DFT results

1. Ta3Cu2 (I4/mmm): the Boltzmann equation for a metal (on r2SCAN's electron-phonon coupling, with PBEsol's spin-orbit correction) electron mean free path λ at room temperature (r2SCAN, with any SOC correction) 5.1 nm, intrinsic (phonon-limited) resistivity ρe-ph at room temperature (r²SCAN plus SOC correction, if any) 26.31 μΩ·cm, r2SCAN resistivity of a square wire of width 8 nm at room temperature, including any spin-orbit correction 30.2 μΩ·cm, electron transport relaxation time τtr at room temperature (Drude model, r2SCAN, incl. any SOC correction) 9.8 fs, maximum-to-minimum directional resistivity ratio 4.07, minimum eigenvalue of the electron-phonon resistivity tensor ρe-ph at room temperature 19.70 μΩ·cm
2. delafossite InAgO2 (No. 166): BSE on r2SCAN O K-edge linear dichroism 1.205 Mb, BSE core-exciton binding energy of the first O K-edge peak -1.8 eV
3. Sr3LaNb3O12 (R3), gap: HSE06, wavelength: 365, pitch: 164, height: 268: r2SCAN with the gap of HSE06, with independent particles film refractive index at 365 nm 2.26, extinction coefficient κ of the film at a wavelength of 365 nm 0.00
4. Na2AlSnP3O12 (No. 9): PBE0 computed minimum direct band gap 6.58 eV, computed fundamental gap including spin–orbit effects 6.58 eV, volumetric mass density 3.42 g/cc, energy above the convex hull of competing phases 18 meV per atom
5. fcc Ag: DFT (r2SCAN) r2SCAN resistivity of a square wire of width 8 nm at room temperature, including any spin-orbit correction 13.4 μΩ·cm, electron transport relaxation time τtr at room temperature (Drude model, r2SCAN, incl. any SOC correction) 31.5 fs, phonon contribution to the resistivity at 77 K from Ziman's formula with the r2SCAN functional and any spin-orbit coupling (SOC) correction 0.34 μΩ·cm, plasma frequency (r2SCAN, with any SOC correction) 9.33 eV, r2SCAN phonon-limited temperature coefficient of resistivity α at room temperature with any correction for spin-orbit coupling 0.348 % per K, maximum-to-minimum directional resistivity ratio from r2SCAN with any spin-orbit coupling correction 1.00
6. Nb7KO9 (No. 123): DFT (r2SCAN) volumetric mass density 6.37 g/cc, energy above the convex hull of competing phases -8 meV per atom, crystal binding energy relative to isolated atoms 6.60 eV/atom, density of states at the Fermi energy 0.21 per eV per atom
7. V3Mn3Si2 (R3m), (01-18) surface: DFT (r2SCAN) surface energy per unit area 2.20 J m-2
8. Li2MgZrO4 (I-4m2): G0W0 from r2SCAN p-type Fermi surface complexity factor Nv*K* from G0W0 3.4, hole mass mh at the G_0W_0 level (min. over directions) 1.02 m0, G0W0 hole effective mass along the heaviest direction 36.06 m0, assured hole complexity factor (G0W0) 3.4, assured DOS mass md* for holes from G₀W₀ 3.39 m0
9. smirnite (Bi2O5Te): r2SCANh, of the electrons alone, at long wavelengths linear birefringence 0.069, refr. index 2.178; vs measured: refractive index 2.46 (smirnite, at 589 nm, greatest principal value)
10. ZrHfGe4 (No. 38): DFT (r2SCAN) bulk modulus 119 GPa
11. Ga3BO6 (No. 62): DFT (r2SCAN) average volume per atom 9.2 A^3/atom
12. ZrGeTe4 (No. 36): r2SCAN+D4 a-axis lattice thermal conductivity at room temperature (r2SCAN, phonon BTE) 7.61 W/m-K, component of the lattice thermal conductivity tensor along b at room temperature (DFT-r2SCAN, BTE) 0.83 W/m-K, κL along c at room temperature (r2SCAN-BTE) 2.64 W/m-K, four-phonon scattering rate of heat-carrying phonons normalized to their total rate at room temperature (Boltzmann equation, r2SCAN functional) 4.9 %, r2SCAN BTE mean free path Λ50 at 50% thermal conductivity accumulation at room temperature 51.1 nm, directionally averaged lattice thermal conductivity κl at room temperature for a monoisotopic composition (Peierls–Boltzmann equation, r2SCAN) 3.77 W/m-K
13. GaTi2Si3 (No. 5): DFT (r2SCAN) average volume per atom 14.6 A^3/atom
14. K3NdP2O8 (No. 11): r2SCAN+rVV10 bulk modulus 63 GPa
15. IrZn (P-6m2): DFT (r2SCAN) shear modulus μ 111 GPa, Young's modulus 287 GPa
16. Sm(OH)2Cl (Pnma): HSE06+D3 average volume per atom 11.9 A^3/atom; vs measured: volume 12.42 Å³/atom (296 K, diffraction)